Computed values

Formula & Symmetry & System & Theory & Remark & Result & observed \\
\hline
Mn2FeF10 & Pc & - & PBE+U & - & magnetic moment per atom 0.9 μB per atom & - \\
GeSi2N4 & Pm & -1.5% biaxial strain in the (001) plane & DFT-PBEsol & - & maximum distance from Ge to its first-shell neighbors 1.827 angstrom; perpendicular strain ε⊥ along the (001) normal 1.175 % & - \\
ordered InSbS1.5TeSe0.5 & - & nanosheet & GLLB-SC & - & calculated band-gap energy 1.8 eV & - \\
BiSbTe3 & - & sheet, -0.75% uniaxial strain in its plane, at right angles to a shortest lattice vector & DFT-PBEsol & - & length of lattice vector a 4.285 angstrom; b 7.382 angstrom; mean distance to the closest neighbouring atom 3.015 angstrom; thickness excluding van der Waals radii 7.483 angstrom; shortest Te nearest-neighbour distance 2.950 angstrom; maximum distance from Te to its first-shell neighbors 3.199 angstrom & - \\
LiNdOS & P4/nmm & - & DFT-PBEsol & - & mean atomic volume 16 Å³ per atom & - \\
Ni2PtFe & F-43m & - & MACE-MPA-0 (machine-learned potential) & - & E_form 0.0 eV per atom & - \\
wurtzite gallium arsenide & - & +1.5% biaxial strain in the (0001) plane, other dimensions held & PET-OMAD-S (machine-learned potential) & without LO-TO splitting & highest optical phonon frequency at Γ 244 cm^-1 & GaAs (P63mc): highest zone-centre phonon 267 cm⁻¹ (nanostructure, Raman scattering at room temperature) \\
ordered Sn0.2Si0.8C & R3m & +3.6% biaxial strain in the (11-20) plane & PET-OMAD-S+D3(BJ) (machine-learned potential) & - & ΔE vs. the undeformed cell 41.38 meV atom⁻¹; direction-averaged in-plane stress σip (positive for tension) 15.59 GPa & - \\
Al3Mn6ZrAs3 & P-6m2 & +4.5% biaxial strain in the (0001) plane & WC & - & density of states within about 0.4 eV of the Fermi energy 0.575 states/eV per atom; spin polarization ratio near the Fermi energy -5.23 %; largest local magnetic moment (spin contribution) 2.084 μ_B & - \\
La3TlC & Pm-3m & - & SCAN & - & mean atomic volume 28 Å³ per atom & - \\
RuZrSr2O6 & I4/m & +0.5% uniaxial strain along [100] & DFT-PBE & - & mean atomic volume 13 Å³ per atom & - \\
W3Ni & Fm-3m & - & SevenNet-0 (machine-learned potential) & - & lowest ω_opt(Γ) (< 0 if imaginary) 101.6 cm^-1 & - \\
InAu2Sb & P4/mmm & - & PET-OMat-S (machine-learned potential) & doubtful: it relaxed to a cell whose proportions differ from the given one's by over 8%; without LO-TO splitting & highest optical phonon frequency at Γ 95 cm^-1 & - \\
ZrTe2I2 & - & nanosheet & DFT (LDA) & doubtful: it includes the strain energy of another functional's geometry & E_form -0.9 eV per atom & - \\
ordered Ag3CrO4Br0.5Cl0.5 & P4mm & -1% uniaxial strain along [100] & DFT (LDA) & - & calculated smallest direct gap 1.092 eV & - \\
LiGa3 & Pm-3m & - & LDA (VWN) & doubtful & ⟨vF⟩ 12.31 10⁵ m/s & - \\